DFT results

At the r2SCAN level, NdTaO4 (P21/c) shows an ε(0) of 39. As measured, NdTaO4 (M-type fergusonite, I2/a, C2/c) has a static permittivity of 18.7 (ceramic, 300 K, infrared reflectivity fit).